{"compound": "AlO(OH)", "space_group": "Pmn21", "method": "DFT (PBE)", "effective isotropic shear modulus μ [GPa]": 130, "aggregate Young's modulus [GPa]": 302, "polycrystalline Poisson's ratio ν": 0.167, "elastic stiffness constant C11 [GPa]": 393, "elastic stiffness constant C12 [GPa]": 67.0, "elastic stiffness constant C13 [GPa]": 97.0, "expt.": "shear modulus 145.2 GPa (single crystal, Brillouin scattering)"}